crystal	space group	case	method	remark	result	observed
Sc₄MgC₂S	P-6m2, No. 187	-	PBEsol	-	density of states N(E) averaged over approximately EF ± 0.2 eV 0.553 states/eV per atom	-
MnRuP4	P2/m	on the lattice of MnRuAs4	r2SCAN	-	net magnetization 0.40 μB/atom	-
AlGaAsSb	Cc	-	HISS	-	calculated smallest valence-to-conduction band gap at the same k-point 2.025 eV	-
K₂TeBr₄I₂	I4/mmm, No. 139	-	LDA	-	electron effective mass m* 0.32 mₑ	-
SrCaHf2O6	Imm2	-	HSE06	doubtful: two programs disagree under PBEsol	wavenumber of the lowest-lying optical phonon at the Brillouin zone centre (negative if imaginary) 43.09 cm-1	-
CaMg2Ag3	P4/mmm	-	PET-OMat-S (machine-learned potential)	-	polycrystalline shear modulus in the Voigt-Reuss-Hill approximation 21.37 GPa; polycrystalline Young's modulus (Hill) 56.29 GPa; elastic modulus C11 63.71 GPa; elastic modulus C12 42.85 GPa; elastic modulus C13 43.47 GPa; elastic modulus C33 75.60 GPa	-
Ag₂CuAu₃	C2/m, No. 12	-	HSE06	-	density of states N(E) averaged over approximately EF ± 0.4 eV 0.217 states/eV per atom; ΔE_mix vs. P4/mmm AuCu and P4/mmm AuAg 23.87 meV per atom	-
AlGa₂CuIr₂Ti₃	Amm2, No. 38	-	LDA	-	density of states N(E) averaged over approximately EF ± 0.2 eV 0.438 states/eV per atom	-
Al₃Ni₂Ti	P-3m1, No. 164	-	PBEsol	-	product of resistivity and electron mean free path along the c direction 8.878 10⁻¹⁶ Ω m²	-
AlScO₃	Pm-3m, No. 221	-	PBEsol	-	elastic modulus C44 129.8 GPa; Voigt-Reuss-Hill Poisson ratio ν_VRH 0.234; polycrystalline P-wave velocity 9.696 km s⁻¹; transverse sound velocity vt of the polycrystalline aggregate 5.711 km s⁻¹; Debye temperature from elastic constants 892.9 K	AlScO3 (perovskite, Pnma): longitudinal speed of sound 10.08 km/s (isotropic aggregate), transverse speed of sound 5.72 km/s (isotropic aggregate value)
Hf₂GeAs₃	P-4m2, No. 115	-	PBEsol	without LO-TO splitting	highest Γ-point phonon frequency 214 cm-1	-
H2As2ZrO6	P-3	-	rVV10	-	elastic modulus C44 35.27 GPa; ω_max(Γ) of the simulation cell 2212 cm-1; Voigt-Reuss-Hill Poisson ratio ν_VRH 0.178	-
wurtzite GaP	P63mc	+0.8% uniaxial strain along [11-20]	r2SCAN	-	lattice parameter along the a axis 3.841 Å; cell length c 6.329 Å; crystal density 4.115 g/cm^3; ⟨dNN⟩ 2.357 Å; d_min(P–first shell) 2.357 Å; first-shell P bond distance (max.) 2.368 Å	GaP (P63mc): a = 3.839, c = 6.34 Å (nanostructure, powder X-ray diffraction); unstrained GaP (zincblende, F-43m): density 4.13 g/cm³ (300 K)
TiRuTe	F-43m	-	PBEsol	without LO-TO splitting	highest Γ-point phonon frequency 235 cm-1	-
VMo	Cmm2	-	HSE06	doubtful: it includes the strain energy of another functional's geometry	ΔEf -0.09 eV atom⁻¹	-
Cd₄PbSe₅	Imm2, No. 44	-	HSE06	-	ΔEf -0.68 eV atom⁻¹	-